B20 FeGe (P213) / revPBE+D3 / lattice constant a 4.591 Å [experiment: a = 4.699 Å (cubic B20, 295 K, powder X-ray diffraction)]
1T-PtS2 / DFT (PBEsol) / calculated smallest valence-to-conduction band separation at the same k-point 0.64 eV
alpha-Nb2C (Pnma, orthorhombic) / revPBE+D3 / lattice constant a 10.813 Å / b lattice parameter 3.054 Å / unit-cell edge length c 4.911 Å
C2 K2 Mg1 O6 (R-3m, rhombohedral) / optB88-vdW / bulk modulus B 65 GPa [experiment: bulk modulus 57 GPa (single crystal, synchrotron single-crystal XRD in a diamond-anvil cell)]
berthierite (FeSb2S4) (Pnma, orthorhombic) / r2SCAN meta-GGA / Fe spin magnetic moment ms 3.37 μ_B
L12 LuPt3 (Pm-3m) / r²SCAN+rVV10 / formation energy -1.1 eV/atom
cubic perovskite KNiF3 / rev-vdW-DF2 / atomic volume 13 A^3/atom
A15 Cr3Ir / RPBE / Cr spin magnetic moment ms 1.29 μ_B
Hf3 Si2 (P4/mbm, tetragonal) / revPBE / atomic volume 18 A^3/atom
fcc Cs / rVV10 / atomic volume 101 A^3/atom [experiment: Cs (Im-3m): volume 111.66 Å³/atom (78 K, diffraction)]
Ru3 Sn7 (Im-3m, cubic) / DFT (PBEsol) / atomic volume 20 A^3/atom [experiment: volume 20.46 Å³/atom (293 K, diffraction)]
W18O49 (P2/m) / vdW-DF-cx / net magnetization 0.0 μB per atom
alpha-Ag3VO4 / r²SCAN+rVV10 / lattice constant a 9.834 Å / b lattice parameter 4.973 Å / unit-cell edge length c 10.180 Å / lattice parameter β 115.15 degrees [experiment: a = 10.176, b = 4.978, c = 10.214 Å (single crystal, 100 K, single-crystal X-ray diffraction, on the paper's own axes)]
K2CrO4 (Pnma) / BLYP (remark: it relaxed far from the starting structure) / lattice constant a 7.990 Å / b lattice parameter 6.313 Å / unit-cell edge length c 10.496 Å [experiment: a = 7.663, b = 5.922, c = 10.388 Å (diffraction, on the paper's own axes)]
LaTe3 (Cmcm) / r²SCAN+rVV10 / longitudinal sound velocity 3.32 km/s / shear sound velocity 1.88 km/s / Debye temperature 187 K [experiment: Debye temperature 180 K (from the low-temperature heat capacity, on a single crystal)]
CaFe4Sb12 (Im-3) / BLYP / lattice constant a 9.433 Å [experiment: a = 9.162 Å (filled skutterudite)]
hexagonal P4O10 (R3c, rhombohedral) / r²SCAN0 / calculated band gap 9.2 eV [experiment: P4O10 (amorphous): optical gap 8.6 eV (UV absorption edge)]
Cl1 Na1 O3 (P213, cubic) / MS2 / lattice constant a 6.556 Å [experiment: a = 6.58 Å (G0_1 (Cl1 Na1 O3 type), diffraction)]
Cd2Re2O7 (Fd-3m) / PBE+D3 / formation energy -1.4 eV/atom
alpha-InCl (P213, cubic) / RPBE (remark: it relaxed far from the starting structure) / formation energy -0.9 eV/atom [experiment: formation enthalpy -186 kJ/mol (cubic)]
chalcopyrite LiGaTe2 (I-42d) / r2SCAN meta-GGA / atomic volume 30 A^3/atom
layered perovskite Sr2RuO4 (I4/mmm) / r2SCAN meta-GGA / cohesive energy per atom 5.38 eV/atom
tetragonal scheelite BiVO4 / RPBE / atomic volume 14 A^3/atom [experiment: BiVO4 (Pbcn): volume 13.51 Å³/atom (diffraction)]
cubic Laves phase YIr2 / r2SCAN meta-GGA / cohesive energy per atom 7.00 eV/atom
WOCl4 (I4) / B3LYP (remark: it relaxed far from the starting structure; the highest polar mode's) / TO(Γ) frequency 890 1/cm
Ca3Al2Si3O12 (Ia-3d) / vdW-DF-cx / atomic volume 10 A^3/atom [experiment: volume 10.37 Å³/atom (100 K, diffraction)]
KSbSe2 (P-1) / HSE06 hybrid DFT (remark: it relaxed far from the starting structure) / formation energy -0.8 eV/atom
Ir1 Mn1 Sn1 (F-43m, cubic) / PET-OMATPES (a learned potential that was trained on r²SCAN), at its own relaxed structure and not DFT's / formation energy -0.3 eV/atom
Al1 S8 V4 (F-43m, cubic) / PBE+D3 / formation energy -1.0 eV/atom
Cr5 Se8 Tl1 (C2/m, monoclinic) / SCAN / atomic volume 22 A^3/atom [experiment: volume 20.76 Å³/atom (diffraction)]
cubic ZnTe, using the r2SCAN-rVV10 relaxed structure / HISS / calculated band gap 2.7 eV [experiment: band gap 2.26 eV]
orthorhombic YF3 (Pnma) / PBE+D3 / formation energy -4.2 eV/atom [experiment: formation enthalpy -1718 kJ/mol (orthorhombic)]